Calculated properties

N-niobium pentoxide, -1.2% biaxial strain in the (001) plane by r2SCAN+D3(BJ)-ATM -> mean atomic volume 13.8 Å3/atom; vs measured: unstrained Nb2O5 (C2/c): volume = 11.91 Å³/atom (diffraction)
orthorhombic SnSbSe (space group Pnna) by r2SCAN+rVV10 -> mass density 5.268 g/cc, avg. NN distance r_NN 2.650 angstrom, lattice parameter a 5.719 angstrom, lattice constant b 11.43 angstrom, unit cell dimension c 12.33 angstrom, average Sb-site bond length (3 nearest neighbors) 2.850 angstrom